First-principles data

## PdCu4 (No. 87), under uniaxial strain of +2.25% in the [001] direction
OFR2 results
computed band gap E_g: 0.00 eV

## CdHg2ZnTe2S2 (Cm)
rev-vdW-DF2 results
computed band gap E_g: 0.00 eV

## Pb4SnS4Se (No. 166), +2% (0001) biaxial strain, out-of-plane dimension fixed
HISS results
computed band gap E_g: 0.72 eV

## PtIr2Cu3 (No. 187), (0001)-plane biaxial strain: +2.25%
HSE06 hybrid DFT results
computed band gap E_g: 0.00 eV

## Ca3BN3 (No. 123)
HSE06 hybrid DFT results
computed band gap E_g: 1.42 eV

## InGaB2Sb4 (Amm2)
HISS results
computed band gap E_g: 0.34 eV

## SrLaAsS (No. 160)
HISS+SOC results
computed band gap E_g: 1.41 eV

## LaRu2P2 (Fmmm)
PBEsol+DMFT results
computed band gap E_g: 0.00 eV
experiment: LaRu2P2 (I4/mmm): band gap = 0 eV (a metal, no gap)

## AlGa4N3O3 (No. 25)
r²SCAN50 results
computed band gap E_g: 7.17 eV

## Ti3Mg5 (No. 47), constrained to the Ti3In5 lattice
SCAN results
computed band gap E_g: 0.00 eV

## Ba2CaH6 (No. 225)
HSE06 hybrid DFT results
computed band gap E_g: 3.22 eV

## Pt3S2 (R32)
HISS results
computed band gap E_g: 0.00 eV

## NbRh3In2 (No. 123)
HSE03 results
computed band gap E_g: 0.00 eV

## BeCdSe2 (No. 8), (010)-plane biaxial strain: -1.5%
HSE06 hybrid DFT results
computed band gap E_g: 2.66 eV

## Ba2Ac2O4IBr (Amm2)
HSE06 hybrid DFT results
computed band gap E_g: 4.29 eV

## Mn5Ga (No. 65)
WC results
computed band gap E_g: 0.00 eV

## Mg2AsP7 (No. 1), (001)-plane biaxial strain: +2%
PBEsol0+SOC results
computed band gap E_g: 1.68 eV

## Cd6Te3S2Se (Cm)
DFT (PBEsol) results
computed band gap E_g: 0.54 eV

## LiMn2GaO4 (No. 121)
LDA+U results
remark: not the ground state
computed band gap E_g: 0.57 eV

## WRu2Ir (No. 40)
OFR2 results
computed band gap E_g: 0.00 eV

## GaAlN2 (No. 123), (100)-plane biaxial strain: -2%
GLLB-SC results
computed band gap E_g: 2.81 eV

## MgV2O6 (C2/m)
HSE06 hybrid DFT results
remark: doubtful: this method may have relaxed the cell to another structure than the given one
computed band gap E_g: 4.19 eV

## Sr2Mg4Pt2SnPb (Amm2)
r2SCAN meta-GGA results
computed band gap E_g: 0.00 eV

## Li3MoO3F3 (No. 146)
DD-PBE0 results
computed band gap E_g: 7.55 eV

## γ-indium monoselenide (No. 160), strained +1.12% in shear between [1-100] and [11-20]
rVV10 results
remark: doubtful: the gap is so narrow that the bands may be crossed or inverted
computed band gap E_g: 0.04 eV
experiment: unstrained InSe (γ, R3m): band gap = 1.29 eV

## ZrPt2Se4Te2 (No. 156)
HISS results
computed band gap E_g: 0.00 eV

## In5As4Sb (I-4m2)
HSE06 hybrid DFT results
computed band gap E_g: 0.21 eV

## Pt2P3N (P21)
v2-sregTM results
computed band gap E_g: 0.30 eV

## cubic zirconium nitride, under uniaxial strain of -1.5% in the [111] direction
HSE06 hybrid DFT results
computed band gap E_g: 0.00 eV
experiment: unstrained ZrN (NaCl type, Fm-3m): band gap = 0 eV (a metal, no gap)

## Be2Cd3STe4 (Imm2), at 6 GPa
WC results
computed band gap E_g: 1.05 eV

## SnSiTe3 (No. 162)
r²SCAN+rVV10 results
computed band gap E_g: 0.00 eV

## Hg4SnPb3S4 (P3m1)
HSE12s results
remark: doubtful: it relaxed to a cell whose proportions differ from the given one's by over 8%
computed band gap E_g: 0.81 eV